In5P2As2Sb(010) (Cm, no. 8), 8.6 Å film
functional: HISS
calculated lowest direct band-gap energy E_dir: 1.890 eV

Y2C3N6 (R-3c, no. 167), yttrium-site indium (InY), 1 in 8
functional: PET-OMat-S (machine-learned potential)
substitutional energy: 5.01 eV

Y2NbFeSi2 (P-4m2, no. 115)
functional: MS1
density of states N(E) averaged over approximately EF ± 0.4 eV: 0.717 states/eV per atom
spin polarization near the Fermi level: 2.19 %
maximum spin magnetic moment on a single atom: 2.467 Bohr magnetons

Y2ZrSb3 (I4/mmm, no. 139), antimony-site phosphorus (PSb) (next to 2 Y and 4 Zr), 1 in 15
functional: DFT-PBEsol
density of states N(E) averaged over approximately EF ± 0.4 eV: 0.284 states/eV per atom

Cs2MoCl4Br2 (I4/mmm, no. 139), cesium-site rubidium (RbCs), 1 in 8
functional: DFT-HSE06
calculated highest occupied to lowest unoccupied eigenvalue gap: 1.400 eV
total magnetization of the cell: 8 Bohr magnetons
maximum spin magnetic moment on a single atom: 1.717 Bohr magnetons

Ti4Ge2SnPb (P2/m, no. 10)
functional: HSE12
remark: doubtful: the cells may differ in a second way, such as a distortion that only some of them made, so their differences needn't come from the stated change
density of states N(E) averaged over approximately EF ± 0.4 eV: 0.306 states/eV per atom

Ti3CrCN3 (R3m, no. 160)
functional: WC
remark: doubtful: it includes the strain energy of another functional's geometry
formation energy per atom: -1.54 eV/atom

SrZn2P2(101) (I4/mmm, no. 139), 11.2 Å film
functional: PBEsol+U
valence band maximum below the vacuum level: 4.79 eV
expt.: SrZn2P2 (P-3m1): ionisation energy = 5 eV (powder, photoelectron yield spectroscopy)